formula & symmetry & case & theory & remark & result & observed \\
\hline
MgZnSSe & P3m1 & - & r²SCAN+D3(BJ)-ATM & - & bulk modulus B$_0$ 64 GPa & - \\
Cs$_2$Rb$_3$KBr$_6$ & Cmmm & - & DFT (r2SCAN) & - & isotropic aggregate V$_S$ 1.537 km s⁻¹; θ$_D$ from elastic constants 153.4 K & - \\
Li$_3$Mg$_3$Ag$_2$ & Amm2 & In at the Li position (site 1 of 2), substituted fraction x = 1/12 & DFT (PBEsol) & - & energy of substitution -0.31 eV & - \\
rhombohedral perovskite lanthanum aluminum oxide & - & N at the O position, N doping level: 16.7% & RPBE & doubtful: the cells may differ in a second way, such as a distortion that only some of them made, so their differences needn't come from the stated change & calculated largest gap near E$_F$ 2.084 eV & undoped LaAlO3 (R-3c): band gap 5.6 eV (single crystal, optical measurement) \\